{"compound": "β-TeO2", "method": "DFT (r2SCAN)", "calculated E_g (direct) [eV]": 2.70, "measured": "optical gap 3.7 eV (optical absorption)"}